Crystal  Symmetry  Case  experiment  Functional  Remark  Theoretical VBM–CBM gap [eV]
Cs$_4$RbCuSb$_2$  R-3m, no. 166  -  -  HSE06  -  1.25
pyrite-type FeTe2  Pa-3  (001) surface, 15.4 Å film  bulk FeTe2 (Pnnm): band gap = 0.35 eV (electrical transport)  PBEsol  doubtful: the gap is so narrow that the bands may be crossed or inverted  0.02
(010) Sr$_2$Ag$_2$Ge surface  C2/c, no. 15  11.9 Å film  -  HSE06  -  0.00
AgGa$_2$AsSe$_2$  F222, no. 22  -  -  M06-SX  -  1.01